Simulation summary

We ran r²SCAN+D3(BJ) on YInGaAlN₄ (Pm) and found that its minimum optical phonon frequency ω_min at the Γ point (imaginary modes negative) is 105.6 cm-1, its relative permittivity ε_r (electronic contribution, averaged over directions) is 6.076 and its directionally averaged long-wavelength refractive index is 2.465.
We ran GGA-PBEsol on Ta3Ir2NiZnAl2 (Amm2) (remark: without LO-TO splitting) and found that its highest optical phonon frequency at Γ is 338 cm-1.
We ran GGA-PBEsol on Mg₃Sc₃Rh₂ (P6̄2m) (remark: without LO-TO splitting) and found that its highest optical phonon frequency at Γ is 290 cm-1.
When Hf₂N₂S (P6₃/mmc) is calculated with TASK, the theoretical E_gap is 1.7 eV.
We ran GGA-PBEsol on Rb₄Na₂AsP (P6̄m2) and found that its modulus of rigidity (Hill average) is 9.09 GPa, its E_Hill is 22.74 GPa, its C11 is 30.76 GPa, its C12 is 11.54 GPa and its C13 is 9.20 GPa.
We ran HSE on AuGeAs₂ (C2/m) (+1.5% equibiaxial strain in (010), other strain components zero) and found that its minimum optical phonon frequency ω_min at the Γ point (imaginary modes negative) is -69.78 cm-1.
We ran GGA-PBEsol on CoPt₇ (Fm3̄m) and found that its bulk modulus is 277 GPa.
We ran MACE-MPA-0 (machine-learned potential) on NbCu₅ (Cmmm) and found that its modulus of rigidity (Hill average) is 34.75 GPa, its E_Hill is 97.09 GPa, its ν_H is 0.397, its polycrystalline longitudinal sound velocity is 4.847 km s⁻¹, its S-wave velocity of the polycrystalline material is 2.003 km s⁻¹ and its θ_D from elastic constants is 286.1 K.
We ran r²SCAN on YScAlN₃ (P3m1) (remark: without LO-TO splitting) and found that its highest optical phonon frequency at Γ is 681 cm-1.
We ran vdW-DF3-opt1 on ScSb₃Se₄Te₂ (Pm) and found that its mean atomic volume is 28 Å³ per atom.
When HgZn₃Te₄ (Cm) is calculated with GGA-PBEsol, the S-wave velocity of the polycrystalline material is 1.782 km s⁻¹ and the θ_D from elastic constants is 192.2 K.
We ran vdW-DF2 on HfTi₃Zn₄ (I4/mmm) (remark: doubtful: it includes the strain energy of another functional's geometry) and found that its formation energy from the elements is -0.2 eV atom⁻¹.
We ran GGA-PBEsol on CsCaI3 (Cmcm) and found that its harmonic average of the effective mass of holes over crystal directions is 0.856 m₀, its modulus of rigidity (Hill average) is 7.40 GPa, its E_Hill is 19.09 GPa, its ν_H is 0.290 and its polycrystalline longitudinal sound velocity is 2.400 km s⁻¹.
When Ga4BAs5 (R3m) (-0.5% uniaxial strain along [11-20]) is calculated with r²SCAN+D4, the total energy per atom referenced to zero strain is 0.210 meV per atom and the uniaxial normal stress (compression negative) is -0.655 GPa.
We ran r²SCAN+SOC on Hf₂SSe₃ (P1̄) and found that its theoretical direct gap E_g,dir is 0.692 eV. When Hf2SSe3 (alloy, P-3m1) is measured, the band gap is 1.35 eV (300 K, optical absorption edge).
When BaCd₂AgSi (I4mm) is calculated with GGA-PBEsol, the electron-phonon resistivity at 300 K is 17 micro-ohm cm.
When Al₃PAs₂ (P6₃mc) (under uniaxial strain of -3% in the [11̄00] direction) is calculated with GFN1-xTB (tight binding), the total energy per atom referenced to zero strain is 5.142 meV per atom and the uniaxial normal stress (compression negative) is -2.473 GPa.
When SnGe2Br6 (C2/m) is calculated with DD-RSH-CAM, the theoretical E_gap is 3.1 eV.
We ran DD-RSH-CAM on Ti₂Pt₂TlSb (I4̄2d) and found that its theoretical direct gap E_g,dir is 0.919 eV.
We ran DFT-LDA on Cr₂Ta₂C₃ (C2/m) (biaxially strained by +1% in the (010) plane) and found that its electronic density of states near the Fermi level (within about 0.2 eV) is 0.490 states/eV per atom.
We ran PET-OMAD-S (machine-learned potential) on Ba2AlSbO6 (Fm-3m) and found that its bulk modulus is 155 GPa.
When BeCdGe₂As₄ (I4̄2m) (constrained to the BeZnGe₂As₄ lattice) is calculated with r²SCAN (remark: without LO-TO splitting), the highest optical phonon frequency at Γ is 554 cm-1.
We ran r²SCAN+D4 on CaHOF (R3m) (biaxially strained by +1.6% in the (0001) plane) (remark: without LO-TO splitting) and found that its highest optical phonon frequency at Γ is 3653 cm-1.
We ran PET-OMAD-S (machine-learned potential) on Ga4SnSb2S (I-42m) and found that its minimum optical phonon frequency ω_min at the Γ point (imaginary modes negative) is 51.45 cm-1, its mean κ_lat (T = 300 K) is 6.884 W/mK, its lattice thermal conductivity κ_⊥ (normal to c) at 300 K is 7.402 W/mK, its lattice thermal conductivity parallel to c (300 K) is 5.848 W/mK and its directionally averaged lattice thermal conductivity at 300 K without isotope scattering is 6.966 W/mK.